Computed values

tetragonal MnAu2 (space group I4/mmm) was studied in TM, where its volume equals 16.1 Å³ per atom.

monoclinic AlInGa2P3As (space group Cm) was studied in LAK, where its volume equals 22.9 Å³ per atom.

Within DFT-PBEsol, Mg4S3O5 (space group R3) is found to have a volume of 12.6 Å³ per atom.

Within HSE06+D3(BJ), AsNS2F6 (space group C2/m) (at 0.5 GPa) is found to have a volume of 15.5 Å³ per atom.

Within rVV10, CsNa2Bi (space group Pmmn) (-1.5% uniaxial strain along [010]) is found to have a volume of 40.9 Å³ per atom.

trigonal BaV2PdO8 (space group P-3) (under biaxial strain of -1% in the (11-20) plane) was studied in vdW-DF2, where its volume equals 15.1 Å³ per atom.

monoclinic ZnGaAlS2O2 (space group C2) was studied in r²SCAN+D3(BJ), where its volume equals 16.2 Å³ per atom.

rhombohedral YCdInO4 (space group R3m) was studied in DFT-PBEsol, where its volume equals 15.0 Å³ per atom.

Within r²SCAN+D3(BJ), trigonal TaPt2SSe5 (space group P3m1) (under 3 GPa pressure) is found to have a volume of 19.9 Å³ per atom.

monoclinic CdN6 (space group C2) ([100] axis strained uniaxially by -1.2%) was studied in DFT (LDA), where its volume equals 12.5 Å³ per atom.

Within DFT-PBEsol, orthorhombic FeNiSi8 (space group Cmmm) is found to have a volume of 14.0 Å³ per atom.

antifluorite Na2S (space group Fm-3m) was studied in DFT-PBEsol, where its volume equals 22.8 Å³ per atom. As measured, it has a volume of 23.39 Å³/atom (diffraction).

orthorhombic IrAsTe (space group Pmn2_1) was studied in DFT-PBEsol, where its volume equals 20.3 Å³ per atom.

Ba2TiSnO6 (space group Fm-3m) was studied in DFT (LDA), where its volume equals 12.9 Å³ per atom.

Within rVV10, HfZrS3Se (space group Cm) is found to have a volume of 23.7 Å³ per atom.

TaNi3 (space group Fmmm) was studied in SCAN+rVV10, where its volume equals 11.8 Å³ per atom. Experimentally, TaNi3 (Pmmn) has a volume of 12.22 Å³/atom (diffraction).

hexagonal Hf4ZnSnO2 (space group P-6m2) was studied in DFT-r2SCAN (remark: doubtful: it relaxed to a cell whose proportions differ from the given one's by over 8%), where its volume equals 15.9 Å³ per atom.

Within DFT-PBEsol, Ca2PbSe3 (space group P-3m1) is found to have a volume of 26.5 Å³ per atom.

Within DFT-HSE06, Mg2AlGa3O8 (space group Cm) is found to have a volume of 9.1 Å³ per atom.

Within DFT-r2SCAN, monoclinic Pb2Zn2SeSTe2 (space group Pm) is found to have a volume of 28.9 Å³ per atom.

Within rVV10, monoclinic NbOClBr2 (space group C2) ([100] axis strained uniaxially by -2.4%) is found to have a volume of 24.7 Å³ per atom.

Within BEEF-vdW, Sr3SSe2 (space group P-3m1) is found to have a volume of 30.6 Å³ per atom.

Within DFT-PBEsol, monoclinic In2AsAlSb4 (space group Pm) is found to have a volume of 32.4 Å³ per atom.

Within DFT-HSE06, orthorhombic Ca2Rh2Hg (space group Immm) is found to have a volume of 21.6 Å³ per atom.